DFT results

GW (G₀W₀@r2SCAN) run on hydrophilite (calcium dichloride) finished: computed band gap = 9.2 eV [experimental value: band gap = 10.5 eV (single crystal, XPS and quantum yield)]
r²SCAN run on monoclinic Sn3P4 [No. 12] finished: computed band gap = 0.0 eV
GW (G₀W₀@r2SCAN) run on rhombohedral CdZnSeS [No. 160] finished: computed band gap = 1.9 eV [experimental value: Cd0.5Zn0.5S0.5Se0.5 (wurtzite, P63mc): band gap = 2.43 eV (film, 300 K, optical transmission)]
r2SCAN+U run on rhombohedral PuNbO6 [No. 148] finished: computed band gap = 1.4 eV